crystal	space group	system	functional	volume per atom [A^3/atom]	experiment
Mg5ZnO6	C2/m	-1% biaxial strain in the (001) plane	PET-MAD-S 1.6 (machine-learned potential)	9	-
In2B2AsSb3	Pmm2	-	DFT-r2SCAN	25	-
Co3Sn2S2	R-3m	-	DFT-PBEsol	15	volume 15.54 Å³/atom (diffraction)
TiTaCSi	R3m, #160	-	DFT-PBEsol	13	-